r2SCAN meta-GGA gives BaSiSe3 in C2/m, No. 12 a volume of 29.2 Å³ per atom.
r2SCAN+D3(BJ) predicts that ordered Sn0.5Ge0.5Se2 in C2/m, No. 12 has a volume of 24.6 Å³ per atom.
DFT (PBEsol) predicts that Ag4In3GaO8 in P-3m1, No. 164 has a volume of 13.9 Å³ per atom.
DFT (PBEsol) gives Sr2PbGe3Sb3As in Cm a volume of 28.1 Å³ per atom.
TM gives GaAl4N2P3 in I-4m2 a volume of 15.6 Å³ per atom.
HSE06 hybrid DFT predicts that Ti3Mo2 in R-3m (-1% biaxial strain in the (0001) plane) has a volume of 16.0 Å³ per atom.
Experiment gives unstrained AlAs (F-43m) a volume of 22.67 Å³/atom (diffraction). DFT (PBEsol) gives B8 AlAs (-1% strain applied along the [0001] axis) a volume of 18.0 Å³ per atom.
SevenNet-l3i5 (machine-learned potential) predicts that YCoAl2 in Cmcm, No. 63 has a volume of 17.8 Å³ per atom.
N12 gives CuBO2 in C2/m, No. 12 a volume of 10.9 Å³ per atom.
Experiment gives WCl6 (R-3) at ambient pressure a volume of 25.50 Å³/atom (diffraction). HSE06+D3 predicts that WCl6 in R-3, No. 148 (at a pressure of 8 GPa) has a volume of 20.1 Å³ per atom.
PBEsol+D3 gives Al3PAs2 in I-4m2, No. 119 a volume of 21.8 Å³ per atom.
Tersoff (force field) gives GeSi5 in P3m1, No. 156 (-1.5% isotropic strain within the (0001) plane) a volume of 20.0 Å³ per atom.
vdW-DF predicts that Ir5Ni in P4/mmm, No. 123 has a volume of 14.4 Å³ per atom.
r2SCAN+D3(BJ) predicts that Cu2ScAlCl8 in C2, No. 5 has a volume of 24.4 Å³ per atom.
r2SCAN+D3(BJ) predicts that La2O2BrI in P4mm, No. 99 has a volume of 23.9 Å³ per atom.
MS0 gives Zn2NF in I41/amd, No. 141 a volume of 11.2 Å³ per atom.